{"formula": "In4Mn", "sg": "#229", "xc": "LDA", "N(E) within ~0.4 eV of E_F [states/eV per atom]": 0.373, "highest spin moment of any atom [μB]": 1.511}
{"formula": "NbSe2", "sg": "#194", "xc": "optB88-vdW", "N(E) within ~0.2 eV of E_F [states/eV per atom]": 0.886}
{"formula": "Ni3BGe", "sg": "#140", "xc": "PBE", "cell parameter a [Å]": 5.287, "cell length c [Å]": 7.987}
{"formula": "hcp Ti", "case": "uniaxial strain ε = +1.5% along [1-100]", "experiment": "unstrained Ti (P63/mmc): volume 17.66 Å³/atom (diffraction)", "xc": "MEAM (force field)", "volume per atom [Å3/atom]": 17.7}
{"formula": "M'-TaYO4", "sg": "#13", "case": "ε = +1.6% along [100], all other strain components zero", "xc": "PBE", "directionally averaged hole effective mass (harmonic mean) [mₑ]": 2.250, "total energy per atom referenced to zero strain [meV atom⁻¹]": 2.584, "uniaxial stress (+ tensile, − compressive) [GPa]": 4.475}
{"formula": "FeCoNi", "sg": "P3m1", "xc": "PBE+D2", "N(E) within ~0.2 eV of E_F [states/eV per atom]": 1.188, "average Fermi velocity [10⁵ m/s]": 2.526, "spin polarisation in the vicinity of the Fermi level [%]": -67.52, "highest spin moment of any atom [μB]": 2.426}
{"formula": "CuAu-ordered In0.5Ga0.5P", "experiment": "In0.5Ga0.5P (phase not stated): band gap 1.8 eV", "xc": "PW91", "theoretical E_g [eV]": 0.71}
{"formula": "PtTiS4", "sg": "#10", "xc": "PBE+D3(BJ)", "cell parameter a [Å]": 5.444, "length of lattice vector b [Å]": 3.477, "cell length c [Å]": 5.764, "crystal density [g/cc]": 5.653, "mean nearest-neighbour distance [Å]": 2.405, "lattice parameter β (conventional cell) [deg]": 91.81}
{"formula": "Be3Cd3S5Se", "sg": "#156", "xc": "PBEsol", "ε(0)": 9.3}
{"formula": "Pd4CaBaAs4", "sg": "#139", "xc": "vdW-DF-C09", "theoretical E_g [eV]": 0.00}
{"formula": "lithiated spinel CoLiO2", "xc": "r2SCAN", "net magnetic moment μ [μ_B/atom]": 0.00}
{"formula": "YNaAsBr", "sg": "#160", "case": "+1% equibiaxial strain in (0001)", "xc": "PBE", "total energy per atom referenced to zero strain [meV atom⁻¹]": 1.417, "average in-plane stress (tensile positive) [GPa]": 0.797}
{"formula": "Tl23Gd6B", "sg": "#225", "xc": "PBE+U", "net magnetic moment μ [μ_B/atom]": 1.52}
{"formula": "ordered Cd0.25Zn0.75O", "sg": "#38", "experiment": "Cd0.25Zn0.75O (alloy, P63mc): band gap 2.46 eV (film, near-band-edge luminescence)", "xc": "PBE+D4", "theoretical E_g [eV]": 0.37}
{"formula": "CuRuNb2", "sg": "#99", "xc": "LDA", "N(E) within ~0.2 eV of E_F [states/eV per atom]": 0.683, "average Fermi velocity [10⁵ m/s]": 3.437}
{"formula": "AgS4Cl", "sg": "#141", "xc": "PBEsol", "remark": "doubtful: the cell's symmetry or starting geometry may have kept it from a lower structure", "volume per atom [Å3/atom]": 23.7}
{"formula": "PdBr2", "sg": "C2/c", "case": "+1.2% shear strain between [001] and [010]", "xc": "LDA", "remark": "doubtful: the gap is so narrow that the bands may be inverted", "conduction-band effective mass [mₑ]": 0.58}
{"formula": "Hf2ZrNbO8", "sg": "P-42m", "xc": "PBE", "formation energy per atom [eV per atom]": -3.18}
{"formula": "ordered Hf0.5Ti0.5O2", "sg": "#12", "case": "uniaxial strain ε = +3% along [010]", "xc": "r2SCAN", "directionally averaged hole effective mass (harmonic mean) [mₑ]": 1.911}
{"formula": "LiAgS", "sg": "#63", "case": "-2% equibiaxial strain in (010)", "xc": "LDA", "total energy per atom referenced to zero strain [meV atom⁻¹]": 2.248}
{"formula": "MnFe2Ni3", "sg": "P2/m", "xc": "LDA", "N(E) within ~0.2 eV of E_F [states/eV per atom]": 1.055, "spin polarisation in the vicinity of the Fermi level [%]": -2.49, "highest spin moment of any atom [μB]": 2.662}
{"formula": "ordered Mg0.5Zn0.5O", "sg": "#59", "xc": "r2SCAN", "cell parameter a [Å]": 2.999, "length of lattice vector b [Å]": 4.234, "cell length c [Å]": 11.99, "crystal density [g/cc]": 5.308, "mean nearest-neighbour distance [Å]": 2.105, "smallest first-neighbour distance of oxygen [Å]": 2.092}
{"formula": "MnO", "sg": "#119", "experiment": "MnO (Fm-3m): volume 10.97 Å³/atom (diffraction)", "xc": "PBE", "volume per atom [Å3/atom]": 12.7}
{"formula": "YKO2", "sg": "#166", "xc": "mBJ", "theoretical E_g [eV]": 5.67}
{"formula": "Sn6CuAg5", "sg": "#164", "xc": "SevenNet-l3i5 (machine-learned potential)", "lowest Γ-point phonon frequency excluding acoustic modes (imaginary reported as negative) [cm-1]": 31.33}
{"formula": "InNiCo2", "sg": "#139", "case": "-1.2% equibiaxial strain in (001)", "xc": "PBE", "N(E) within ~0.2 eV of E_F [states/eV per atom]": 1.314, "average Fermi velocity [10⁵ m/s]": 2.276, "spin polarisation in the vicinity of the Fermi level [%]": -73.39, "highest spin moment of any atom [μB]": 1.498, "total energy per atom referenced to zero strain [meV atom⁻¹]": 2.425, "average in-plane stress (tensile positive) [GPa]": -2.415}
{"formula": "SnCdRb2IBr5", "sg": "#47", "xc": "PBEsol", "N(E) within ~0.2 eV of E_F [states/eV per atom]": 0.036}
{"formula": "ordered Zr0.25Ti0.75O2", "sg": "#3", "case": "ε = +1.6% along [001], all other strain components zero", "xc": "GFN1-xTB (tight binding)", "remark": "doubtful", "conduction-band effective mass [mₑ]": 4.23}
{"formula": "GeSi5", "sg": "#44", "case": "at 2 GPa", "xc": "PET-OMat-S (machine-learned potential)", "volume per atom [Å3/atom]": 20.4}
{"formula": "VNbTa2O10", "sg": "#6", "xc": "PBE", "volume per atom [Å3/atom]": 13.8}
{"formula": "ordered Zr0.5Ti0.5O2", "sg": "#7", "case": "with the lattice vectors of HfZrO4", "experiment": "unstrained Zr0.5Ti0.5O2 (alloy, Pbcn): band gap 3.65 eV (diffuse reflectance at room temperature)", "xc": "PBE", "theoretical E_g [eV]": 2.69}
{"formula": "ZnSiN2", "sg": "#156", "xc": "PBE", "remark": "doubtful", "formation energy per atom [eV per atom]": -0.41}